| Compound | Symmetry | Case | Functional | Remark | Result | experimental value |
|---|---|---|---|---|---|---|
| Mn2AlP | P21, no. 4 | - | GGA-PBE | - | volume per atom 12 A^3/atom | - |
| LaB2 | P6/mmm | +1.5% biaxial strain in the (11-20) plane | PET-MAD-S 1.6 (machine-learned potential) | - | volume per atom 14 A^3/atom | - |
| CuPt-ordered GaAlAs2 | - | - | GGA-PBEsol | without LO-TO splitting | highest Γ-point phonon frequency 358 cm⁻¹ | - |
| Mo2S3Se | R3m, no. 160 | (0001) in-plane biaxial strain of -1% | PBE+D3(BJ) | - | strain perpendicular to the (0001) plane 0.545 % | - |
| ZrNi3 | Pm-3m, no. 221 | in the TiNi3 lattice | LDA | doubtful: the average over energy may be far from the value at the Fermi level itself, and can even change the other way | density of electronic states g(E) within roughly 0.2 eV on either side of the Fermi level 0.433 states/eV per atom; Fermi-surface average of v_F 2.041 10⁵ m/s | - |
| LiNbS3 | R-3c | - | MACE-MPA-0 (machine-learned potential) | - | C11 113.2 GPa; C12 62.91 GPa; C13 46.02 GPa; C33 87.56 GPa; C44 -21.57 GPa | - |
| Zr9Cr4Ni | P63/mmc | - | GGA-PBE | - | volume per atom 19 A^3/atom | - |
| WMo2GeSi5 | Cm, no. 8 | - | GGA-PBEsol | - | density of electronic states g(E) within roughly 0.2 eV on either side of the Fermi level 0.095 states/eV per atom | - |
| In3Se2S | Cm | -1% biaxial strain in the (100) plane | PBE+D3(BJ) | - | a 20.18 angstrom; unit-cell edge length b 3.947 angstrom; c 9.326 angstrom; crystal density 5.299 g/cm3; mean distance to the closest neighbouring atom 2.595 angstrom; shortest center-to-vertex distance in the In coordination polyhedron 2.540 angstrom | - |
| Sb4S3Se3 | Pmc21, no. 26 | uniaxial ε_[001] = +3.6%, ε_⊥ = 0 | HSE06@PBE | doubtful: the step to a band edge, which was taken from another method's bands, may not hold here | calculated band gap E_g 1.3 eV | Sb4S3Se3 (alloy, Pnma): band gap = 1.33 eV (nanostructure, optical absorption) |
| FeCoPtNi | Pmmm, no. 47 | ε_[001] = +0.8%, uniaxial | GGA-PBEsol | - | magnetic moment 1.4 μB per atom | unstrained FeCoPtNi (alloy, Fm-3m): saturation moment per atom = 1.452 μB (50 K, isothermal magnetization) |
| AgAu2In | F-43m, no. 216 | - | GGA-PBEsol | - | lowest optical-branch frequency at the BZ center (negative for an imaginary mode) 92.26 cm⁻¹ | - |
| MoNb2N3 | P-3m1 | - | LDA | - | density of electronic states g(E) within roughly 0.2 eV on either side of the Fermi level 0.557 states/eV per atom | - |
| tetragonal PbO | - | +2.25% biaxial (001) strain at constant perpendicular cell length | rev-vdW-DF2 | - | m_e* 0.34 mₑ | - |
| In2PbP2 | Cmcm, no. 63 | ε_[100] = +0.8%, uniaxial | GGA-PBE | - | energy difference ΔE with respect to the unstrained lattice 0.557 meV per atom; tension-positive uniaxial stress 0.857 GPa | - |
| ZnCd3O4 | P-43m, no. 215 | (111) in-plane biaxial strain of -0.5% | PET-OMat-S (machine-learned potential) | - | energy difference ΔE with respect to the unstrained lattice 0.396 meV per atom; average in-plane stress (tensile positive) -0.786 GPa | - |
| InAlO3 | P63/mmc, no. 194 | - | PBE+D3 | - | m_e* 0.26 mₑ | - |
| Hf8N5 | P-4m2, no. 115 | ε_[001] = +2.4%, uniaxial | PET-OMat-S (machine-learned potential) | - | energy difference ΔE with respect to the unstrained lattice 6.091 meV per atom; tension-positive uniaxial stress 5.573 GPa | - |
| Nb2WVO8 | C2/m, no. 12 | +1.6% biaxial (100) strain at constant perpendicular cell length | revPBE | not the ground state | calculated band gap E_g 0.0 eV | - |
| diamond cubic Si | - | - | LDA | - | volume per atom 20 A^3/atom | volume = 20.02 Å³/atom (298 K, diffraction) |
| Li2TaNbO6 | P4/m | - | GGA-PBE | - | lowest optical-branch frequency at the BZ center (negative for an imaginary mode) -212.9 cm⁻¹ | - |
| FeRu | P4/nmm | - | GGA-PBEsol | - | a 2.700 angstrom; c 13.35 angstrom; crystal density 10.71 g/cm3; mean distance to the closest neighbouring atom 2.499 angstrom; minimum nearest-neighbour distance for Ru 2.526 angstrom | - |
| InGaO3 | R32, no. 155 | (11-20) in-plane biaxial strain of -1% | GGA-PBE | doubtful | direction-averaged hole mass m_h (harmonic mean) 2.422 mₑ | - |
| In2Al2N3Sb | P3m1, no. 156 | - | LDA | - | volume per atom 16 A^3/atom | - |